Simulation summary

RPBE gives β-silicon carbide a cell volume per atom of 10.7 Å³ per atom. In experiments on it, the volume is 10.35 Å³/atom (diffraction).
WC gives face-centered cubic palladium (ε_biax = +0.75% in the (001) plane) a cell volume per atom of 14.8 Å³ per atom. Experimentally, unstrained Pd (Fm-3m) has a volume of 14.75 Å³/atom (diffraction).